Calculated properties

MS2 run on Al₉Fe₂Ba [P6/mmm, no. 191] (remark: doubtful) finished: DOS within ~0.4 eV of EF = 0.509 states/eV per atom
DFT-PBE run on beta-Si₃N₄ [P6₃/m, no. 176], +0.75% uniaxial deformation along [0001] finished: elastic strain energy = 0.852 meV per atom, σ (uniaxial, tension positive) = 3.566 GPa
optB86b-vdW run on LiCuS2 [Pnnm] (remark: doubtful: it includes the strain energy of another functional's geometry) finished: enthalpy of formation = -0.66 eV/atom
DFT (LDA) run on Ag₂La [P6/mmm, no. 191] finished: atomic volume = 22.5 Å³/atom
PET-OMat-S (machine-learned potential) run on Ge₂Si [P3m1, no. 156] finished: bulk modulus B0 = 67 GPa
DFT-PBEsol run on HfZr2SnS8 [I-4] finished: calculated lowest direct bandgap = 1.052 eV
DFT-PBE run on Ti₂TaBa₃O₉ [P4/mmm, no. 123] finished: enthalpy of formation = -3.05 eV/atom
DFT-PBEsol run on In₂GeHfO₇ [Cm, no. 8], +3% equibiaxial strain in (001), other strain components zero (remark: doubtful) finished: harmonic mean of the directional hole effective masses = 2.463 m_e, elastic strain energy = 22.15 meV per atom
DFT (LDA) run on PtIrMn₃Mo₃ [Pm, no. 6], (001) biaxial strain, ε = +4.5% finished: atomic volume = 13.8 Å³/atom
PBE+U run on Mn₂BaSb₂O₈ [R3̄, no. 148] finished: lattice parameter along the a axis = 5.398 Å, lattice constant c = 24.07 Å
RPBE run on CdHf₂ [I4/mmm, no. 139] finished: DOS within ~0.2 eV of EF = 0.654 states/eV per atom, average Fermi velocity = 3.296 10⁵ m/s
PET-OMAD-S (machine-learned potential) run on zincblende TiC [F4̄3m, no. 216] finished: atomic volume = 12.9 Å³/atom; vs observed: TiC (Fm-3m): volume = 10.13 Å³/atom (diffraction)
PET-MAD-S 1.6 (machine-learned potential) run on Au [I4/mmm, no. 139] finished: atomic volume = 18.0 Å³/atom; vs observed: Au (Fm-3m): volume = 16.96 Å³/atom (diffraction)
DFT-PBE run on AlBP₂, nanosheet finished: IP = 5.26 eV
DFT-PBEsol run on half-Heusler ScPdSb [F-43m], +2.25% biaxial strain in the (110) plane finished: elastic strain energy = 11.86 meV per atom, mean in-plane stress σ∥ (positive = tensile) = 4.001 GPa
DFT-r2SCAN run on DyNiSb [F-43m] finished: DOS within ~0.2 eV of EF = 2.443 states/eV per atom, average Fermi velocity = 0.354 10⁵ m/s, spin polarization P close to the Fermi level = -96.95 %, largest on-site spin moment = 4.906 μ_B